First-principles data

Task: estimate the QSGW with the vertex result for ottemannite Sn2S3 (space group Pnma).
Answer: bandgap Eg (QSGW + vertex) 1.37 eV and lowest direct QP bandgap (QSGW incl. vertex correction) 1.43 eV
Measurements on it find a band gap of 1.1 eV (single crystal, XPS and inverse photoemission).

Q: What does QSGW with the vertex give for indium orthoniobate (InNbO4) (space group P2/c)?
A: The bandgap Eg (QSGW + vertex) is 5.77 eV and the lowest direct QP bandgap (QSGW incl. vertex correction) is 5.91 eV.

Q: What does QSGW with the vertex give for ordered Hg0.25Cd0.75Te (space group I-42m)?
A: The bandgap Eg (QSGW + vertex) is 1.40 eV and the lowest direct QP bandgap (QSGW incl. vertex correction) is 1.40 eV.
Measurements on Hg0.25Cd0.75Te (alloy, F-43m) find an optical gap of 1.15 eV (film, electrodeposited as x = 0.72, annealed at 300 C with Hg loss, optical absorption) and an optical gap of 1.03 eV (film, electrodeposited, annealed at 300 C, optical absorption).

Task: estimate the QSGW with the vertex result for CdAlSbS (space group R3m).
Answer: bandgap Eg (QSGW + vertex) 1.41 eV and lowest direct QP bandgap (QSGW incl. vertex correction) 1.41 eV

Task: estimate the QSGW with the vertex result for tetragonal silicon(IV) sulfide.
Answer: bandgap Eg (QSGW + vertex) 4.97 eV and lowest direct QP bandgap (QSGW incl. vertex correction) 5.08 eV

Task: estimate the QSGW with the vertex result for In2SeS2 (space group I41md).
Answer: bandgap Eg (QSGW + vertex) 3.40 eV and lowest direct QP bandgap (QSGW incl. vertex correction) 3.40 eV

Q: What does QSGW with the vertex give for Sr2GaSnN (space group P21/m)?
A: The bandgap Eg (QSGW + vertex) is 0.38 eV and the lowest direct QP bandgap (QSGW incl. vertex correction) is 1.17 eV.

Q: What does QSGW with the vertex give for K2(NO2)(NO3) (space group P1)?
A: The bandgap Eg (QSGW + vertex) is 7.85 eV and the lowest direct QP bandgap (QSGW incl. vertex correction) is 7.89 eV.

Task: estimate the QSGW with the vertex result for orthorhombic BaZn2As2.
Answer: bandgap Eg (QSGW + vertex) 1.09 eV and lowest direct QP bandgap (QSGW incl. vertex correction) 1.09 eV
When BaZn2As2 (tetragonal ThCr2Si2-type (beta), I4/mmm) is measured, the band gap is 0.23 eV (ceramic, four-probe dc conductivity).

Q: What does QSGW with the vertex give for RbZnScTe3 (space group Cmcm)?
A: The bandgap Eg (QSGW + vertex) is 2.09 eV and the lowest direct QP bandgap (QSGW incl. vertex correction) is 2.11 eV.

Q: What does QSGW with the vertex give for molybdenum dinitride (MoN2) (space group P-6m2)?
A: The bandgap Eg (QSGW + vertex) is 1.23 eV and the lowest direct QP bandgap (QSGW incl. vertex correction) is 1.60 eV.

Task: estimate the QSGW with the vertex result for CdInSbTe (space group R3m).
Answer: bandgap Eg (QSGW + vertex) 0.89 eV and lowest direct QP bandgap (QSGW incl. vertex correction) 0.89 eV